Hf2PdCu2 intermetallic in I4/mmm | DFT-r2SCAN | bulk modulus: 151 GPa
CaZn3Al intermetallic in I4mm, on the lattice of SrZn3Al | optB88-vdW | density of states within about 0.2 eV of the Fermi level: 0.446 states/eV per atom
Li2H6PtO6 in P-3, -2.25% biaxial strain in the (0001) plane, other dimensions held | HSE06+D3 | mean distance to the nearest neighbour: 1.177 Å | shortest distance from H to its first shell of neighbours: 0.973 Å | longest distance from H to its first shell of neighbours: 0.973 Å
niobium cobalt boride NbCo2B2 in I4/mmm | DFT-HSE06 | density of states within about 0.2 eV of the Fermi level: 0.371 states/eV per atom
barium strontium iodide BaSr2I6 in R-3m | r2SCAN+rVV10 | mean electron effective mass: 0.90 m_e
zinc thallium tin arsenide ZnTl2SnAs4 in I-42m | MACE-MPA-0 (machine-learned potential) | formation energy: -0.02 eV/atom
ScIrZn2 in I4/mmm | DFT-PBEsol | density of states within about 0.2 eV of the Fermi level: 0.345 states/eV per atom | mean Fermi velocity: 6.645 10⁵ m/s | shear modulus (Hill average): 54.30 GPa | Young's modulus (Hill average): 145.3 GPa | elastic constant C11: 200.7 GPa | elastic constant C12: 138.7 GPa
yttrium cobalt platinum boride Y2CoPtB in P4/mmm | MACE-MPA-0 (machine-learned potential) | shear modulus (Hill average): 36.07 GPa | Young's modulus (Hill average): 96.82 GPa | elastic constant C11: 189.6 GPa | elastic constant C12: 52.67 GPa | elastic constant C13: 46.92 GPa | elastic constant C33: 254.7 GPa
indium gallium aluminum phosphide In2Ga3AlP6 in Pmm2 | HISS | calculated band gap: 2.38 eV
SnPb5Si4Ge2 in Cm | DFT-PBEsol | volume: 29.5 Å³/atom
NbAuPd in Cmme | DFT-HSE06 | calculated band gap: 0.00 eV
scandium titanium nitride Sc2TiN3 in Immm | BEEF-vdW | density of states within about 0.2 eV of the Fermi level: 0.260 states/eV per atom
HfSn3S3Se5 in P3m1 | rVV10 | formation energy: -0.63 eV/atom
Ba2Ag3Ga intermetallic in Pmm2 | DFT-r2SCAN | lowest optical phonon at the zone centre (negative if imaginary): 60.15 cm⁻¹
In3GaTe2SeS in Cm | DFT (LDA) | volume: 30.1 Å³/atom
Al4BP5 in R3m | DFT (LDA) | mean electron effective mass: 0.34 m_e
RbCaCl3 in Pm-3m | optB88-vdW | calculated smallest direct gap: 5.278 eV
SiC in P4_2/mnm, -3% uniaxial strain along [100] | PET-MAD-S 1.6 (machine-learned potential) | volume: 10.6 Å³/atom; vs experiment: unstrained SiC (R3m): volume 10.34 Å³/atom (diffraction)
nickel germanide NiGe in Pmmn | DFT-PBEsol | density of states within about 0.2 eV of the Fermi level: 0.323 states/eV per atom | mean Fermi velocity: 5.851 10⁵ m/s | shear modulus (Hill average): 46.95 GPa | Young's modulus (Hill average): 128.2 GPa | Poisson's ratio (Hill average): 0.365 | longitudinal speed of sound in a polycrystal: 5.078 km/s
magnesium aluminum oxide Mg2Al2O5 in Ima2 | DFT-HSE06 | calculated smallest direct gap: 5.029 eV | hole mass (harmonic mean over directions): 1.281 m_e
Zn2TiSe2S2 in Fmm2 | PET-OMat-S (machine-learned potential) | volume: 24.2 Å³/atom
Mo2RhNi in Pmmm | DFT-r2SCAN | volume: 13.7 Å³/atom
Mg3Zr2 intermetallic in R-3m, +3% biaxial strain in the (0001) plane, other dimensions held | EAM (force field) | energy relative to the unstrained cell: 17.93 meV/atom | mean in-plane stress, positive in tension: 3.854 GPa
Na2AsF5 in I4mm | QSGW | calculated band gap: 9.72 eV